Q: What does HISS+SOC give for YMoN₃ (C2/c)?
A: The calculated band gap is 3.4 eV.

Q: What does LDA give for a (110) slab of Mg₃Au₂In (P4/mmm) (thickness t = 9.4 Å)?
A: The calculated band gap is 0.0 eV.

Q: What does LDA give for a two-dimensional crystal of CdClI (P2₁/m) (3 monolayers)?
A: The calculated band gap is 2.3 eV.

Task: estimate the LDA result for ordered Cd₀.₅Zn₀.₅S (P4̄m2).
Answer: calculated band gap 1.4 eV

Task: estimate the r2SCAN+SOC result for ordered Cd₀.₅Zn₀.₅S₀.₅Se₀.₅ (Pmn2₁).
Answer: calculated band gap 1.6 eV
Measurements on Cd0.5Zn0.5S0.5Se0.5 (wurtzite, P63mc) find a band gap of 2.45 eV (film, 300 K, optical transmission).

Task: estimate the HISS result for a (110) slab of Pt₅PdCu₄ (P4/mmm) (thickness t = 7.7 Å).
Answer: calculated band gap 0.0 eV

Q: What does HSE06 give for Ni₂C (I4/mcm) (remark: doubtful)?
A: The calculated band gap is 0.0 eV.

Task: estimate the HSE06 result for a (101̄0) slab of Sr₂CdO₃ (P3̄m1) (thickness t = 6.1 Å) (remark: doubtful: the cells may differ in a second way, such as a distortion that only some of them made, so their differences needn't come from the stated change).
Answer: calculated band gap 2.8 eV